First-principles data

Crystal; Symmetry; System; observed; Theory; Result
double perovskite barium nickel tungstate; -; -; -; BLYP; "longitudinal acoustic velocity (vL) 5.12 km/s; speed of sound (shear) 2.78 km/s; θD 380 K"
Y2Fe14B; P4_2/mnm; -; -; PBEsol; ΔHf -0.07 eV/atom
CsCl-type CsBr; Pm-3m; on the r2SCAN+rVV10 structure; band gap = 7.18 eV; r2SCANh; calculated bandgap 5.99 eV
diaspore (aluminium oxide hydroxide); -; -; a = 9.421, b = 2.845, c = 4.401 Å (diffraction, on the paper's own axes); optB88-vdW; "lattice parameter a 9.485 Å; unit cell dimension b 2.864 Å; c lattice constant 4.419 Å"
GaBr3 (gallium bromide); P2_1/c; -; -; r2SCANh; calculated bandgap 4.61 eV
Ba2ZnWO6 (barium zinc tungstate); Fm-3m; -; -; BLYP; calculated bandgap 2.99 eV
YAG (yttrium aluminium garnet); Ia-3d; -; band gap = 8.0 eV; r2SCANh; calculated Eg^dir 6.01 eV
BaGa4Se7 (BGSe); Pc; r2SCAN+rVV10 optimized structure; band gap = 2.91 eV (80 K); PBEsol-1/2; calculated Eg^dir 2.63 eV
2-manganese tetraphosphide; P-1; -; volume = 14.61 Å³/atom (diffraction); LAK; cell volume per atom 14.9 Å3/atom
KV4O10; Cmcm; -; -; r2SCAN+D3; μ_spin(V) 0.24 μ_B
LiLuF4; I41/a; -; bulk modulus = 85 GPa (scheelite, 298 K, Birch-Murnaghan fit, synchrotron powder XRD); vdW-DF2; bulk modulus 83 GPa
LaTi2Al20; Fd-3m; -; -; revPBE+D3; "longitudinal acoustic velocity (vL) 7.59 km/s; speed of sound (shear) 4.67 km/s; θD 603 K"
Tl3AsS4 fangite; -; -; volume = 27.39 Å³/atom (diffraction); rVV10; cell volume per atom 28.3 Å3/atom
zinc-blende ZnS; F-43m; -; band gap = 3.68 eV (cubic, 298 K); HSEsol; calculated Eg^dir 3.29 eV
Cs2CdGe3S8; P2_12_12_1; -; -; revPBE+D3; ΔHf -0.74 eV/atom
perovskite samarium scandium oxide; -; -; -; revPBE+D3; bulk modulus 166 GPa